Computed values

a learned potential, on slabs that it relaxed and DFT didn't run on CaF2 (#189) finished: ⟨γ⟩_Wulff (MLIP-relaxed slabs, not DFT-relaxed) = 0.75 J m-2, area fraction of the dominant facet family in the Wulff shape (MLIP-relaxed slabs, no DFT relaxation) = 49 %, equilibrium morphology flatness from MLFF-optimised slabs without DFT re-optimisation = 1, equilibrium morphology elongation (slabs optimised with an ML potential, not with DFT) = 1.11, Wulff shape sphericity (MLIP-relaxed slabs, no DFT relaxation) = 0.94
HSE06+D3 run on CuBe2InTe4 (#121) finished: ΔE_f = -0.35 eV atom⁻¹
r2SCAN+rVV10 run on CaTb2Al2GeTe8 (#11) finished: ΔE_f = -1.04 eV atom⁻¹
DFT (r2SCAN) run on YAc8Sc7O24 (#2) finished: theoretical VBM–CBM gap = 4.57 eV
DFT (r2SCAN) run on Hf2NbC3 (P-3m1) finished: incompressibility = 269 GPa
DFT (r2SCAN) run on Mn8Fe6Si4Bi5 (#65) finished: maximum magnetic moment on an individual atom = 3.39 μB, magnetization = 1.26 T, magnitude of the spin polarisation of the Fermi-level density of states = 40 %, ferromagnetic stabilization energy relative to the lowest competing magnetic order = 13 meV per magnetic atom
hybrid DFT (HSE06) run on SrMn3InAl7Te16 (#1) finished: atomic volume = 33.6 Å³ per atom
DFT (r2SCAN) run on TmCo2Si2 (#139) finished: calculated density = 8.11 g/cm3, energy relative to the most stable decomposition products = -93 meV/atom, DOS(E_F) = 0.40 per eV per atom
HSEsol run on Pm31CdN31S (#8) finished: calculated density = 8.07 g/cm3, energy relative to the most stable decomposition products = 28 meV/atom
hybrid DFT (HSE06) run on Zn2SnS4 (#82) finished: theoretical VBM–CBM gap = 2.58 eV
DFT (r2SCAN) run on NdNiAl (21-30) surface (#189), treated as non-magnetic finished: surface energy per unit area = 1.33 J m-2
r2SCAN+rVV10 run on PbZn11S12 (#5) finished: shear modulus = 29 GPa, Young's modulus (Y) = 77 GPa
the Hubbard-I limit (on PBEsol, with multiplets scaled to measurement) run on CaCeAlGeO6 (#146) finished: f-ion valence in the Hubbard-I approximation = 3, valence-band-to-f charge-transfer energy in the Hubbard-I approximation = 6.7 eV
r2SCAN+rVV10 run on Nb2Se (#129) finished: barrier height for layer gliding = 8.78 meV Å⁻², interlayer sliding barrier (at the harder gap if there are two) = 8.78 meV Å⁻²
r2SCAN+rVV10 run on LiNb2S4 (#58) finished: ΔE_f = -1.43 eV atom⁻¹
DFT (r2SCAN) run on ZrMoO5 (C2/c), (110) surface finished: surface energy per unit area = 0.51 J m-2
DFT (r2SCAN) run on Zr3Pt2N2 (#166) finished: magnetic moment = 0.12 μ_B/atom
DFT (r2SCAN) run on AgMg8Cd7Te16 (Pm) finished: incompressibility = 38 GPa
hybrid DFT (HSE06) run on Cd2SbBr2 (#4) finished: theoretical VBM–CBM gap = 1.74 eV
r2SCANh run on Ag16B15NO32 (#1) finished: atomic volume = 14.4 Å³ per atom
DFT (r2SCAN) run on SrMg2Al2N4 (P4/m) finished: theoretical VBM–CBM gap = 3.00 eV
r2SCAN+rVV10 run on K12Mg11AlTe12SCl11 (#1) finished: hole self-trapping energy = 0.43 eV, hole polaron level depth (ε_pol − E_VBM) = 1.02 eV
DFT (r2SCAN) run on Y2Hf2NbN6 (#12) finished: shear modulus = 134 GPa, Young's modulus (Y) = 329 GPa
DFT (r2SCAN) run on HfGe2O6 (#15) finished: theoretical VBM–CBM gap = 4.64 eV
r2SCAN+rVV10 run on La8CoNi3 (#6) finished: theoretical VBM–CBM gap = 0.00 eV
r2SCAN+rVV10 run on Ba2CaTe3 (#164) finished: magnetic moment = 0.00 μ_B/atom
hybrid DFT (HSE06) run on CsGa(SeO4)2 (C2/m) finished: theoretical VBM–CBM gap = 5.14 eV
DFT (r2SCAN) run on ThPd4Pt8 (I4/mmm) finished: atomic volume = 16.6 Å³ per atom
DFT (r2SCAN) run on VRuPd (#129) finished: theoretical VBM–CBM gap = 0.00 eV
DFT (r2SCAN) run on Zr8N7 (C2/m), dilute Cu solute finished: copper heat of solution = 2.02 eV, copper solution energy E_sol at saturation = 2.43 eV, Cu solute misfit volume ΔV = 10.6 Å3, enthalpy of solution at saturation relative to that from the pure element = 0.41 eV
G₀W₀@r2SCAN run on Y3C4I2 (#12), start: r²SCAN finished: Z(E_F) from r2SCAN-based G0W0 = 0.68, reduction in band dispersion at E_F by G₀W₀ corrections to r²SCAN = -1 %, G0W0 occupied bandwidth (r2SCAN starting point) = 6.33 eV
DFT (r2SCAN) run on KSr2Ir6Si2As4 (#139) finished: calculated density = 9.55 g/cm3, energy relative to the most stable decomposition products = 60 meV/atom, atomization energy per atom = 5.23 eV atom⁻¹, DOS(E_F) = 0.36 per eV per atom